Computed values

Zn$_6$Ta$_3$VO$_{16}$ (Cm, #8) | HSE06 hybrid DFT | volume per atom 12 Å^3/atom
HfZrTiTeS$_5$ (P1, #1) | HSE06+D3(BJ) | volume per atom 22 Å^3/atom
Mg$_4$LaY (F-43m, #216) | WC | volume per atom 26 Å^3/atom
ZnBr$_3$ (C2, #5) | HSE06 hybrid DFT | volume per atom 36 Å^3/atom
IrIn$_6$ (P4/mmm, #123) | DFT (PBEsol) | volume per atom 24 Å^3/atom
Co$_2$NiGe$_2$ (R3m, #160), at p = 12 GPa | HSE12 | volume per atom 11 Å^3/atom
Ca$_3$Zn (Pm-3m, #221) | PET-OMat-S (machine-learned potential) | volume per atom 33 Å^3/atom
oxygen (O) (Cmcm, #63), at p = 1.5 GPa | DFT-LDA | volume per atom 10 Å^3/atom
RbO$_2$Cl (Cmcm, #63), -1% isotropic strain within the (001) plane | DFT (PBEsol) | volume per atom 20 Å^3/atom
CsKLi$_2$ZrTe$_4$ (P2, #3) | DFT (PBEsol) | volume per atom 35 Å^3/atom
ordered Li$_3$Sb$_{0.5}$As$_{0.5}$ (P4/mmm, #123), 1/1 superlattice | r2SCAN meta-GGA | volume per atom 16 Å^3/atom
Zr3In2Al (P4/mmm) | DFT-LDA | volume per atom 20 Å^3/atom
MgCdSi2P4 (I-4) | r²SCAN+D3(BJ)-ATM | volume per atom 21 Å^3/atom
ordered Sn$_{0.125}$Ge$_{0.125}$Si$_{0.75}$ (P3m1, #156) | PET-MAD-S 1.6 (machine-learned potential) | volume per atom 22 Å^3/atom
InAl4Sb5 (I-4m2) | DFT (PBEsol) | volume per atom 30 Å^3/atom
ZnAl$_2$TiO$_6$ (R3, #146) | r²SCAN+D3(BJ) | volume per atom 9 Å^3/atom
MgYZn$_2$Al (I-4m2, #119) | DFT-LDA | volume per atom 18 Å^3/atom
In$_4$PAsSb$_2$ (R3m, #160) | DFT (PBEsol) | volume per atom 31 Å^3/atom
Sr$_2$RuGa (R3m, #160) | r²SCAN+SOC | volume per atom 33 Å^3/atom
In$_6$NP$_4$As (R3, #146) | r²SCAN+rVV10 | volume per atom 24 Å^3/atom
Pd$_7$Ga (Fm-3m, #225) | HSE06 hybrid DFT | volume per atom 15 Å^3/atom
Sb$_4$S$_5$ (P2$_1$, #4) | r²SCAN+D3(BJ) | volume per atom 29 Å^3/atom
Cd$_2$AsI (I-42d, #122), at p = 1 GPa | vdW-DF3-opt2 | volume per atom 33 Å^3/atom
MnAlSn (Pnma) | DFT (PBEsol) | volume per atom 15 Å^3/atom
AlLiSe₂ (#140) | PET-OMAD-S (machine-learned potential) | volume per atom 20 Å^3/atom
TiPtAuAg (I-4m2) | r2SCAN meta-GGA | volume per atom 16 Å^3/atom
In$_2$CH$_2$ (P-3m1, #164) | DFT-LDA | volume per atom 15 Å^3/atom
Ba2ZrNbO6 (Fm-3m), at 4 GPa | r²SCAN+SOC | volume per atom 14 Å^3/atom
fcc Ir (Fm-3m), +1.6% biaxial strain in the (111) plane | r2SCAN meta-GGA | volume per atom 15 Å^3/atom; vs experimental value: unstrained Ir (Fm-3m): volume = 14.15 Å³/atom (diffraction)
Ti$_5$W (P-1, #2) | DFT (PBEsol) | volume per atom 16 Å^3/atom
Zr5Nb3 (P4/mmm) | PET-OMAD-S (machine-learned potential) | volume per atom 20 Å^3/atom
HfPtPd$_2$ (I4/mmm, #139) | LAK | volume per atom 17 Å^3/atom